First-principles data

Q: What does optB86b-vdW give for ZnBeSi2N4 [Pc]?
A: The volume per atom is 9.4 Å³/atom.

Q: What does r²SCANh give for HfGe7Si16S48 [C2, #5]?
A: The volume per atom is 23.0 Å³/atom.

Task: estimate the vdW-DF-cx result for AlGeTe [R-3m, #166].
Answer: volume per atom 27.9 Å³/atom

Q: What does r2SCAN give for ErLu2Fe9 [R-3m]?
A: The volume per atom is 15.1 Å³/atom.

Task: estimate the r²SCAN+rVV10 result for Hg3Cd2 [Fdd2, #43].
Answer: volume per atom 23.9 Å³/atom

Task: estimate the r2SCAN result for HoRhIn [P-62m, #189].
Answer: volume per atom 20.8 Å³/atom
Measurements on it find a volume of 20.72 Å³/atom (diffraction).

Q: What does r2SCAN give for NpNi4As2 [P4_2/mnm, #136]?
A: The volume per atom is 14.2 Å³/atom.

Q: What does r2SCAN give for Sc5Te8 [C2/m, #12]?
A: The volume per atom is 30.8 Å³/atom.